HSE06 hybrid DFT run on KOCN [Ima2, orthorhombic] finished: computed least direct gap = 6.47 eV
r2SCAN0 run on ZrF4 [P2_1/c, monoclinic] finished: computed least direct gap = 9.21 eV, density = 4.70 g/cm³ [experiment: ZrF4 (C2/c): density 4.6 g/cm³ (289 K)]
r2SCAN+rVV10 run on CsHgSbSe3 [P2_1/c, monoclinic] finished: computed least direct gap = 1.79 eV [experiment: CsHgSbSe3 (Cmcm): band gap 1.6 eV (powder, diffuse reflectance)]
r2SCAN0 run on orthorhombic NaClO4 [Cmcm] finished: computed least direct gap = 9.74 eV, density = 2.61 g/cm³, energy above competing phases = 100 meV/atom [experiment: density 2.52 g/cm³ (orthorhombic)]